Calculated properties

KFeSe2 in C2/c, monoclinic by GGA-PBE => volume per atom 28 Å³/atom
KTl5S3 in Cm by r²SCAN => theoretical band gap 1.2 eV
VMnCoAl in P42/mmc by GGA-PBE => largest site-resolved magnetic moment 0.60 μB, μ_0M_s 0.00 T, magnitude of the spin polarization at the Fermi level 94 %
Mg2HgF6 in Pmn21, orthorhombic by r²SCAN => ΔEf -3.1 eV/atom
TiVO4 in Cm, monoclinic by r²SCAN => largest site-resolved magnetic moment 0.99 μB, μ_0M_s 0.17 T, magnitude of the spin polarization at the Fermi level 100 %, energy by which FM order is favored over the best competing order 16 meV per magnetic atom
Tl3(CO3)Cl in P63/mmc, hexagonal by r²SCAN+rVV10 => ΔEf -1.2 eV/atom
Tl2Cu2SnS4 in Ibam, orthorhombic by HSE => theoretical smallest direct gap 1.60 eV
DyMg8 in I4/mmm, tetragonal by GGA-PBE => bulk modulus K 37 GPa
AcHCl2 in P63/mmc, hexagonal by optB86b-vdW => theoretical Eg (freestanding monolayer) 4.74 eV
Ba4ZrTi3O12 in R3m by r²SCANh => volume per atom 13 Å³/atom
Cs2RbScCl6 in P21/c, monoclinic by r²SCAN+rVV10 => density 3.04 g/cm³, E_coh 3.91 eV/atom
Li17Cr7O24 in P1, triclinic by r²SCAN => density 3.61 g/cm³, E_coh 4.69 eV/atom
H3BOF4 in Cc, monoclinic by GGA-PBE => density 1.51 g/cm³, energy relative to competing phases -25 meV per atom, E_coh 4.33 eV/atom
Ag3Te4Cl in R3m, rhombohedral by HSE => theoretical smallest direct gap 1.24 eV
EuAuIn4 in Cmcm by r²SCAN => net magnetic moment μ 0.0 μB/atom
Cs2NaYI6 in Fm-3m, cubic by HSE06+D3 => theoretical smallest direct gap 4.13 eV, density 4.37 g/cm³, energy relative to competing phases 18 meV per atom; vs measured: Cs2NaYI6 (P21/c): optical gap 3.65 eV (powder, diffuse reflectance)